First-principles data

LDA predicts that orthorhombic MgCd$_2$STe$_2$ (Imm2) (+1% biaxial strain in the (100) plane) has a calculated smallest direct gap of 0.912 eV.

B3LYP gives cubic lead zirconium oxide (Pm$\bar{3}$m) (on the lattice of PbTiO3) a calculated band gap of 3.99 eV.

GGA-PBEsol gives monoclinic In$_2$Ga$_2$AlP$_5$ (Cm) a lattice constant a of 13.18 Å, a lattice constant b of 3.964 Å, a lattice constant c of 9.727 Å, a density of 4.135 g/cm³, a mean distance to the nearest neighbour of 2.390 Å and a β of the conventional cell of 119.5 °.

r²SCAN gives cubic NaLaZr$_2$O$_6$ (Fm$\bar{3}$m) a density of 5.231 g/cm³, a mean distance to the nearest neighbour of 2.230 Å, a lattice constant a of 8.238 Å and a shortest distance from Zr to another atom of 2.060 Å.

PET-OMat-S (machine-learned potential) predicts that alpha-disodium molybdate (-0.5% uniaxial strain along [001]) has a volume of 13.9 Å³ per atom. Experimentally, unstrained Na2MoO4 (Fd-3m) has a volume of 13.50 Å³/atom (298 K, diffraction).

SevenNet-l3i5 (machine-learned potential) gives orthorhombic MgNiZn (Imma) a shear modulus (Hill average) of 42.36 GPa and a Young's modulus (Hill average) of 111.8 GPa.

GW (G0W0@PBE) predicts that HfSiO4 (P-4m2) (at 20 GPa) has a calculated smallest direct gap of 4.012 eV.

PET-OMat-S (machine-learned potential) predicts that pyrite-type CdS$_2$ (+1% uniaxial strain along [111]) has an energy relative to the unstrained cell of 0.439 meV/atom and a uniaxial stress, positive in tension of 0.655 GPa.

SevenNet-l3i5 (machine-learned potential) gives tetragonal Ni$_3$Cu (I4/mmm) (-3% uniaxial strain along [110]) an energy relative to the unstrained cell of 7.318 meV/atom and a uniaxial stress, positive in tension of -7.415 GPa.

GGA-PBE gives monoclinic LaVRe$_2$Si (C2/m) a net magnetic moment of 0.00 μB per atom.

PBE+D3(BJ) gives orthorhombic antimony sulphoiodide (Pnma) (+1.5% shear strain between [010] and [100]) a mean electron effective mass of 0.33 electron masses.

GGA-PBE predicts that rhombohedral GdInN$_2$ (R$\bar{3}$m) (+2% biaxial strain in the (0001) plane) has a largest spin moment on one atom of 6.753 μB, an energy relative to the unstrained cell of 10.78 meV/atom and a mean in-plane stress, positive in tension of 6.078 GPa.